PBEsol+DMFT gives cubic BaNbO₃ a largest lasting magnetic moment of any d shell in the paramagnetic regime of 0.180 μ_B, a largest instantaneous d-electron local moment of 1.486 μ_B and a QP mass enhancement of 1.223.
RPA@r2SCAN gives AlB2-type VB₂ a formation energy per atom of -0.72 eV/atom. Measurements on it find a formation enthalpy of -203.9 kJ/mol (hexagonal).
HSE06 hybrid DFT predicts that Ti2MoPt in P4/mmm has a DOS within ~0.4 eV of E_F of 0.490 states/eV per atom and a maximum zone-centre vibrational frequency of the computational cell of 328.5 cm^-1.
r2SCAN meta-GGA gives TaO in #166 (pressurized to 4 GPa) a DOS within ~0.2 eV of E_F of 0.397 states/eV per atom and an avg. Fermi velocity v_F of 8.288 10⁵ m/s.
TM predicts that Os2S5 in C2/m has a cell volume per atom of 19.6 Å³/atom.
DFT-LDA gives K₂PbSnSb₂ in #156 (remark: doubtful: the gap is so narrow that the bands may be inverted) a directional harmonic mean hole mass ⟨1/m_h*⟩⁻¹ of 0.226 m₀.
r2SCAN meta-GGA predicts that CaCu₂SiS₂Se₂ in #42 has a Debye temperature Θ_D from the average sound velocity of 289.8 K.
r2SCAN meta-GGA gives LaRu₂GeP in #107 (remark: without LO-TO splitting) a highest optical phonon frequency at Γ of 357 cm^-1.
HSE06 hybrid DFT predicts that Sr₂CaO₂ClBr in #107 has a theoretical minimum direct band gap of 4.649 eV.
HSE06 hybrid DFT gives Ag2InAlSe4 in I-4 a cell volume per atom of 26.5 Å³/atom.
HSE06+D3(BJ) gives As₂Se₃ in #12 a theoretical energy band gap of 1.08 eV. When As2Se3 (amorphous) is measured, the optical gap is 1.8 eV (bulk glass).
r2SCAN meta-GGA predicts that KNS3 in R3m has a ρ_calc of 2.051 g cm⁻³, an average nearest-neighbour interatomic distance of 1.995 angstrom, a lattice parameter a of 6.608 angstrom, a length of lattice vector c of 9.590 angstrom and a mean distance d_avg of the 16 nearest atoms from the K site of 3.561 angstrom.
HSE06 hybrid DFT predicts that paramontroseite VO₂ (shear strain of +3.6% between the [001] and [100] directions) (remark: doubtful) has a theoretical energy band gap of 1.20 eV. Experiment gives unstrained VO2 (phase not stated) a band gap of 0.6 eV (insulating phase).
OFR2 gives PdCu₄ in #87 (+1.5% uniaxial deformation along [001]) a cell volume per atom of 12.1 Å³/atom. Experimentally, unstrained PdCu4 (P42/m) has a volume of 12.44 Å³/atom (diffraction).
DD-r2SCANH gives MgS₂ in #58 (cell parameters taken from MgSe₂) a theoretical energy band gap of 3.19 eV.
mBEEF gives PbSi₅C₂ in #38 a cell volume per atom of 16.2 Å³/atom.
r2SCAN meta-GGA predicts that RbLi₂InBrCl₅ in #1 has a maximum zone-centre vibrational frequency of the computational cell of 312.4 cm^-1 and a ΔH_mix relative to RbLi₂InCl₆ (R-3) and RbLi₂InBr₆ (R-3) of 0.252 meV atom⁻¹.
r2SCAN meta-GGA gives Mg₄SSe₂Te in #115 a cell volume per atom of 27.0 Å³/atom.
r2SCAN+D3(BJ) gives Sr2SnI6 in C2/m (+3% biaxial strain in the (001) plane) a maximum first-shell bond length around iodine of 3.303 angstrom and an out-of-plane strain normal to (001) of -2.176 %.
HISS gives CoNiCuAl₂ in #156 a lowest optical phonon frequency at Γ (imaginary shown as negative) of 171.0 cm^-1.
evGW@r2SCAN gives CaZn₃Se₄ in #6 a theoretical minimum direct band gap of 3.016 eV.
CHGNet 0.3.0 (machine-learned potential) gives AuCd in #123 (remark: doubtful: it relaxed to a cell whose proportions differ from the given one's by over 8%) a cell volume per atom of 19.7 Å³/atom. In experiments on AuCd (Pm-3m), the volume is 18.30 Å³/atom (diffraction).
SCAN gives MgZn₂SSe₂ in #36 a m_e* of 0.18 m₀.
r2SCAN meta-GGA gives CaSc₂ZrO₆ in #146 (pressurized to 2.5 GPa) a theoretical minimum direct band gap of 5.008 eV.